r²SCAN+rVV10 predicts that Ga(SO₄)F in No. 12 has a volume per atom of 12.2 A^3/atom.
Experiment gives SrSn (Cmcm) a volume of 34.25 Å³/atom (diffraction). DFT (PBE) gives SrSn in No. 63 a volume per atom of 35.3 A^3/atom.
r²SCAN+U predicts that K₂WF₇ in No. 1 has a volume per atom of 17.6 A^3/atom.
Measurements on SrPo (Fm-3m) find a volume of 39.23 Å³/atom (diffraction). DFT (PBE) gives rock-salt SrPo a volume per atom of 40.7 A^3/atom.
DFT (PBEsol) predicts that La₂CuAuSe₄ in No. 13 has a volume per atom of 23.4 A^3/atom.
Experimentally, V2O5 (Pmmn) has a volume of 12.80 Å³/atom (292 K, diffraction). DFT (PBE) predicts that V2O5 in I213 has a volume per atom of 28.6 A^3/atom.
r2SCAN meta-GGA gives LuIr₂B₂ in No. 180 a volume per atom of 14.2 A^3/atom.
r²SCAN+U gives K₆Ni₅Mn₆O₂₁(O₂) in No. 1 a volume per atom of 12.7 A^3/atom.
r2SCAN meta-GGA predicts that Ti₂CuSi in No. 63 has a volume per atom of 14.5 A^3/atom.
Experimentally, La2ZrS5 (Pnma) has a volume of 21.71 Å³/atom (100 K, diffraction). r2SCAN meta-GGA gives La₂ZrS₅ in No. 55 a volume per atom of 23.0 A^3/atom.
HSE06 hybrid DFT gives Cs2PbSnI6 in P312 a volume per atom of 53.6 A^3/atom.
r²SCAN+rVV10 gives TlTaSe₃ in No. 62 a volume per atom of 25.7 A^3/atom.